DFT results

Task: estimate the LAK result for Hf2N (P4_2/mnm).
Answer: calculated band-gap energy 0.00 eV

Q: What does LDA give for As3In8P5 (Pm) (+2.4% uniaxial strain parallel to [100])?
A: The calculated band-gap energy is 0.00 eV.

Q: What does HSE06@PBE give for Mo3O12W (Pm) (+0.75% uniaxial strain parallel to [100])?
A: The calculated band-gap energy is 3.17 eV.

Q: What does PBE give for Hg6Pb2SSeTe6 (R3m)?
A: The calculated band-gap energy is 0.31 eV.

Q: What does HSE03 give for MgN2Sn (P3m1)?
A: The calculated band-gap energy is 0.53 eV.
In the lab, MgN2Sn (alloy, Fm-3m) shows a band gap of 2.3 eV.

Task: estimate the vdW-DF-cx result for layered perovskite O4RuSr2 (I4/mmm) (biaxially strained by -1.5% in the (001) plane).
Answer: calculated band-gap energy 0.00 eV

Q: What does r2SCAN give for Co2Si (I4/mmm)?
A: The calculated band-gap energy is 0.00 eV.
When Co2Si (Pnma) is measured, the band gap is 0 eV (metallic, no gap).

Task: estimate the PBEsol result for chalcopyrite InLiS2.
Answer: calculated band-gap energy 2.18 eV
Experiment gives InLiS2 (Pna21) a band gap of 3.56 eV (295 K, optical transmittance).